{"formula": "CdTiN2", "sg": "I-42d", "xc": "LDA", "theoretical lowest direct band-gap energy E_dir [eV]": 2.532}
{"formula": "UHg2", "sg": "P6/mmm", "xc": "BEEF-vdW", "atomic volume [Å³/atom]": 24.6, "lab value": "volume 23.00 Å³/atom (diffraction)"}
{"formula": "CuLa2P2O", "sg": "C2/m, #12", "xc": "SOGGA", "remark": "doubtful: it includes the strain energy of another functional's geometry", "E_form [eV/atom]": -1.75}
{"formula": "GaFeCr2", "sg": "F-43m, #216", "xc": "PBEsol", "remark": "doubtful", "calculated density [g/cc]": 8.271, "average nearest-neighbor distance ⟨dNN⟩ [Å]": 2.464, "a [Å]": 5.691, "average distance from the Cr site to its 8 nearest neighbors [Å]": 2.464}
{"formula": "ordered Sr2AsCl0.5Br0.5", "sg": "Cmmm, #65", "case": "P2/m ordered phase, 62% dissimilar pairs", "xc": "r2SCAN", "energy measured from that of the P2/m ordering with an unlike-pair fraction of 46% [meV/atom]": 62.14}
{"formula": "ordered Ge0.5Si0.5O2", "sg": "C222_1, #20", "case": "+0.5% (010) biaxial strain", "xc": "PBEsol", "lowest q = 0 optical phonon frequency ν_opt (minus sign if imaginary) [cm^-1]": 62.40, "average high-frequency dielectric constant": 2.567, "direction-averaged n(0)": 1.602}
{"formula": "Al6NiIrCo4", "sg": "P4mm, #99", "xc": "HSE06", "theoretical electronic band gap [eV]": 0.00}
{"formula": "ScNbBi", "sg": "I4/mmm", "xc": "r2SCAN", "calculated density [g/cc]": 8.598, "average nearest-neighbor distance ⟨dNN⟩ [Å]": 2.959, "a [Å]": 4.172, "lattice constant c [Å]": 15.39, "average distance from the Nb site to its 12 nearest neighbors [Å]": 3.074}
{"formula": "MoCa2SeO8", "sg": "I-4, #82", "case": "shear strain of +5.4% between the [110] and [001] directions", "xc": "HSE06+BSE", "binding energy of the first direct exciton [eV]": 2.037, "photon energy of the first optically allowed exciton resonance [eV]": 4.813, "n at 589 nm including e–h interaction": 1.980}
{"formula": "In5RhEr", "sg": "P4/mmm, #123", "xc": "PBEsol", "DOS near EF (about ±0.2 eV) [states/eV per atom]": 1.505, "spin polarisation of the electronic states near the Fermi level [%]": -79.38, "maximum atom-resolved spin moment [μB]": 2.411}
{"formula": "CdAg3", "sg": "Pm-3m, #221", "xc": "MS2", "theoretical electronic band gap [eV]": 0.00}
{"formula": "NaSn2As2", "sg": "R-3m", "xc": "PBEsol", "atomic volume [Å³/atom]": 25.5, "lab value": "volume 25.55 Å³/atom (diffraction)"}
{"formula": "ordered Mg0.75Cd0.25O", "sg": "Cmmm, #65", "xc": "r2SCAN+rVV10", "remark": "doubtful", "hole conductivity effective mass (directional harmonic mean) [m₀]": 1.017}
{"formula": "CdCu2La2", "sg": "Immm, #71", "xc": "r2SCAN", "remark": "doubtful: it includes the strain energy of another functional's geometry", "E_form [eV/atom]": -0.23}
{"formula": "Ni8RhTi2", "sg": "C2/m, #12", "xc": "HSE06", "DOS near EF (about ±0.4 eV) [states/eV per atom]": 0.590}
{"formula": "NbTiO4", "sg": "I-4m2, #119", "xc": "LDA", "magnetic moment per atom [μ_B/atom]": 0.09}
{"formula": "Mo3Rh4Co", "sg": "Cmm2", "xc": "MACE-MPA-0 (machine-learned potential)", "lowest q = 0 optical phonon frequency ν_opt (minus sign if imaginary) [cm^-1]": 60.54}
{"formula": "In4Pt3IrSr2", "sg": "P-4m2, #115", "case": "pressure: 1.5 GPa", "xc": "mBEEF", "DOS near EF (about ±0.2 eV) [states/eV per atom]": 0.451}
{"formula": "C4H10Se", "sg": "P1, #1", "case": "+0.5% (010) biaxial strain", "xc": "DD-r2SCANH", "theoretical lowest direct band-gap energy E_dir [eV]": 6.613}
{"formula": "ordered Al0.75Ga0.25PS3Se", "sg": "P1, #1", "case": "+0.5% (001) biaxial strain", "xc": "PBEsol", "theoretical electronic band gap [eV]": 1.77}
{"formula": "Fe3ScCa2O8", "sg": "Cm, #8", "case": "at the lattice parameters of Ca2ScIn3O8", "xc": "PBEsol", "DOS near EF (about ±0.4 eV) [states/eV per atom]": 0.455, "spin polarisation of the electronic states near the Fermi level [%]": -41.10, "maximum atom-resolved spin moment [μB]": 3.804}
{"formula": "Cd3SbBr3", "sg": "Pm-3m, #221", "xc": "PET-OMat-S (machine-learned potential)", "atomic volume [Å³/atom]": 29.9}
{"formula": "C3H6O", "sg": "P21/c", "xc": "HSE06+D3(BJ)", "theoretical lowest direct band-gap energy E_dir [eV]": 5.333}
{"formula": "ordered Cd0.25Mg0.75S0.625Te0.375", "sg": "P3m1, #156", "case": "-0.5% (0001) biaxial strain", "xc": "HSE06", "atomic volume [Å³/atom]": 26.9}